Crystal	Symmetry	Case	Theory	Remark	Result	experiment
Pb3Bi2Se6	R-3m	-	DD-r2SCANH+SOC	-	computed band gap 0.34 eV	-
BaCu2Sn	R-3m	-	SevenNet-0 (machine-learned potential)	-	lowest zone-center optical phonon frequency (negative if imaginary) 55.04 cm-1	-
Mg2ZnCdHf2O8	Imm2	-	DFT (PBEsol)	-	Debye temperature derived from elastic moduli 422.1 K	-
Zr3Ti3Sn2P	P-62m	-	DFT (PBEsol)	-	elastic stiffness c33 185.8 GPa; elastic stiffness c44 96.67 GPa; Voigt-Reuss-Hill Poisson ratio ν_VRH 0.263; polycrystalline longitudinal elastic wave velocity v_l 5.860 km/s; polycrystalline shear wave velocity 3.322 km/s; Debye temperature derived from elastic moduli 413.6 K	-
Sn2Ge3Se2TeS2	Cm	-	r2SCAN meta-GGA	-	orientationally averaged effective hole mass (harmonic average) 0.246 m0; maximum zone-centre vibrational frequency of the computational cell 252.2 cm-1	-
SrCaN4	C2	-	HSE03	-	computed band gap 0.00 eV	-
TiOsCoGa	F-43m	-	DFT (PBEsol)	-	ΔH_f -0.48 eV atom⁻¹	-
W5Ag	Cmmm	+2% biaxial strain in the (001) plane, other dimensions held	MACE-MPA-0 (machine-learned potential)	-	energy relative to the unstrained structure 21.57 meV atom⁻¹; mean in-plane stress σ_∥ (positive = tensile) 9.981 GPa	-
BiSnSbTe4	R3m	-	HSE06 hybrid DFT	-	electron effective mass 0.14 m0	-
InGa2Al2Sb5	Imm2	-	r2SCAN meta-GGA	-	polycrystalline longitudinal elastic wave velocity v_l 4.296 km/s; polycrystalline shear wave velocity 2.471 km/s; Debye temperature derived from elastic moduli 262.1 K	-
GaAl2N3	I-4m2	-	r2SCAN meta-GGA	-	a-axis lattice constant 3.124 angstrom; c-axis lattice parameter 13.21 angstrom; calculated density 4.269 g/cm^3; mean nearest-neighbour distance 1.900 angstrom; smallest first-neighbour distance of aluminum 1.889 angstrom; longest Al–neighbour distance in the first coordination sphere 1.897 angstrom	-
rock-salt strontium oxide	Fm-3m	+1% uniaxial strain along [110]	DFT (PBEsol)	-	energy relative to the unstrained structure 0.714 meV atom⁻¹; σ_uniaxial (tensile > 0) 1.411 GPa	-
GdCuMnGe2	I-4m2	-2.4% biaxial strain in the (100) plane	r2SCAN meta-GGA	-	atomic volume 17.1 Å3/atom	-
HgInAlTe4	I-4	-	HSE06 hybrid DFT	-	computed lowest direct bandgap 1.519 eV	-
MgCd2C3N6	C2/m	-	MGGAC	-	orientationally averaged effective hole mass (harmonic average) 0.914 m0	-
MgAs2	I4_122	-	HSE06 hybrid DFT	-	a-axis lattice constant 7.938 angstrom; c-axis lattice parameter 4.602 angstrom; calculated density 3.989 g/cm^3; mean nearest-neighbour distance 2.523 angstrom; mean nearest-neighbour (NN) distance of arsenic for a coordination number of 4 2.559 angstrom	-
BaRhCoSb2	I-4m2	-	r2SCAN meta-GGA	-	magnetic moment per atom 0.35 Bohr magnetons per atom	-
Ti3WPd2	Cmmm	at 1.5 GPa	EAM (force field)	doubtful: it relaxed to a cell whose proportions differ from the given one's by over 8%	lowest zone-center optical phonon frequency (negative if imaginary) 38.62 cm-1	-
δ-NbNi3	-	-1% uniaxial strain along [010]	r2SCAN meta-GGA	-	average DOS within approximately ±0.2 eV of the Fermi level 0.616 states/eV per atom; energy relative to the unstrained structure 1.168 meV atom⁻¹; σ_uniaxial (tensile > 0) -3.177 GPa	-
In2Te5 (diindium pentatelluride)	I4/m	-	DFT-LDA	-	atomic volume 31.7 Å3/atom	In2Te5 (C2/c): volume 35.19 Å³/atom (diffraction)
LaAuGa2Al4	P4/mmm	-	DFT (PBEsol)	-	atomic volume 19.1 Å3/atom	-
Cd3ZnTe4	Amm2	+1.5% uniaxial strain along [100]	r2SCAN meta-GGA	-	computed band gap 1.16 eV	-
AgAsF4	P4/mmm	-	r2SCAN meta-GGA	-	electron effective mass 0.50 m0	-
TlAsTe2	R3m	-	HSE06 hybrid DFT	without LO-TO splitting	highest-frequency Γ mode without LO–TO splitting 180 cm-1	-
Hf2WCu	P4/mmm	-	rMS-RPBEl	-	atomic volume 17.5 Å3/atom	-
L10 IrMn	-	+2.25% uniaxial strain along [001], other dimensions held	SevenNet-l3i5 (machine-learned potential)	-	maximum zone-centre vibrational frequency of the computational cell 178.8 cm-1; energy relative to the unstrained structure 6.054 meV atom⁻¹; σ_uniaxial (tensile > 0) 6.327 GPa	-
InSb (indium antimonide)	-	+1% biaxial strain in the (001) plane	PET-OMAD-S+D3(BJ) (machine-learned potential)	-	directionally averaged lattice thermal conductivity κ_L at room temperature 13.23 W m-1 K-1; in-plane (⊥ c) lattice thermal conductivity at room temperature 13.28 W m-1 K-1; c-axis lattice thermal conductivity at room temperature 13.15 W m-1 K-1; average κ_L at room temperature (isotopically pure) 13.32 W m-1 K-1	InSb (F-43m): thermal conductivity 18 W/(m K) (1e+17 carriers per cm³, 273 K, n-type); unstrained InSb (F-43m): thermal conductivity 20 W/(m K) (300 K); unstrained InSb (sphalerite, F-43m): thermal conductivity 16 W/(m K) (300 K)
SrCO3 (strontium carbonate)	Ama2	-	SevenNet-l3i5 (machine-learned potential)	without LO-TO splitting	highest-frequency Γ mode without LO–TO splitting 1492 cm-1	SrCO3 (Pnma): highest zone-centre phonon 1546 cm⁻¹ (298 K, Raman spectroscopy)
Mg3Co2Cu	Cmmm	-	r2SCAN meta-GGA	without LO-TO splitting	highest-frequency Γ mode without LO–TO splitting 339 cm-1	-
Sc3VO4Br4	Fmm2	at 1.5 GPa	r2SCAN+D3(BJ)	without LO-TO splitting	highest-frequency Γ mode without LO–TO splitting 672 cm-1	-
MnSn	P2_13	-	AM05	-	computed band gap 0.00 eV	-
In5AlP4As2	P3m1	+1.6% biaxial strain in the (0001) plane	GW (G₀W₀@HSE06)	-	computed band gap 1.34 eV	-